First-principles data

SrCaTeO5 [#8]
functional: r2SCAN
bulk modulus B: 96 GPa

PdNi2In [#123], +1% biaxial strain parallel to (001)
functional: PBEsol
average volume per atom: 13.7 A^3/atom

C2H4P4 [#9]
functional: HSE06+D3
lattice constant a: 5.971 Å
lattice parameter b: 14.62 Å
lattice constant c: 8.215 Å
mass per unit volume: 1.423 g/cc
mean NN distance: 1.454 Å
conventional unit cell angle β: 98.52 degrees

HfSn3S6Se2 [#5]
functional: PBEsol
average volume per atom: 23.8 A^3/atom

MnCu3 [Pm-3m]
functional: SCAN+rVV10
remark: not the ground state
average volume per atom: 12.2 A^3/atom

TaNiB [#63], at 2 GPa
functional: PBEsol
calculated energy gap: 0.00 eV

Fe2Ni5Zn [I4/mmm]
functional: PBEsol
E_form: -0.09 eV/atom

CoNi2Si4 [#166]
functional: r2SCAN
average volume per atom: 12.7 A^3/atom

TiC [P-6m2]
functional: PBEsol
average volume per atom: 10.5 A^3/atom
measured: TiC (Fm-3m): volume 10.13 Å³/atom (diffraction)

Ba3Pd2Ag2 [#71]
functional: PBEsol
average volume per atom: 28.8 A^3/atom

MnAu3Ga [#11]
functional: PBEsol
average volume per atom: 16.0 A^3/atom

ordered Cd0.5Zn0.5O [#156], +0.5% strain applied along the [1-100] axis
functional: PBEsol
average volume per atom: 14.0 A^3/atom

SiP2O6F2 [P-3], +0.75% biaxial strain in the (0001) plane
functional: r2SCAN+D3(BJ)
average electron effective mass: 0.54 m_e

L12 Fe3Ga, ferromagnetic alignment
functional: HSE06
net spin moment: 1.95 μB per atom

TlGaSeTe [#187], -4.5% biaxial strain parallel to (0001)
functional: HSE06+D3(BJ)
calculated energy gap: 0.00 eV

K2PdSe2 [#36]
functional: HSE06
calculated smallest direct gap: 2.359 eV
median photon energy of the optical transitions: 5.387 eV

Ir2CoPdSi2 [#156], -3% biaxial strain parallel to (0001)
functional: vdW-DF-C09
net spin moment: 0.13 μB per atom

ordered Ga0.625Al0.375Te0.375Se0.625 [#156], applied [11-20]–[1-100] shear of +3.6%
functional: MACE-MPA-0+D3(BJ) (machine-learned potential)
E_strained − E_unstrained: 2.705 meV atom⁻¹
shear component of the stress tensor: 0.901 GPa

open-framework elemental silicon (Si24) [#63], +1.6% axial strain along [001] at fixed cross-section
functional: modified Tersoff (force field)
E_strained − E_unstrained: 2.619 meV atom⁻¹
uniaxial stress (+ tensile, − compressive): 2.380 GPa

FeSi5 [#140], -1% biaxial strain parallel to (001)
functional: AM05
DOS near E_F (about ±0.4 eV): 0.483 states/eV per atom

FeCoPCl [#25]
functional: rev-vdW-DF2
E_form: -0.16 eV/atom

caesium diuranate [#12], +1.5% biaxial strain parallel to (001)
functional: r2SCAN
minimum optical phonon frequency ω_min at the Γ point (imaginary modes negative): 42.33 cm^-1
mean clamped-ion dielectric constant: 3.701
zero-frequency electronic refractive index (directional average): 1.924

GeI3 [#148], at 8 GPa
functional: MACE-MPA-0+D3(BJ) (machine-learned potential)
average volume per atom: 29.9 A^3/atom

InScGe2O7 [#5], C2 atomic arrangement with 100% mixed pairs
functional: r2SCAN
lattice constant a: 6.664 Å
lattice parameter b: 8.774 Å
lattice constant c: 4.935 Å
mass per unit volume: 4.920 g/cc
mean NN distance: 1.814 Å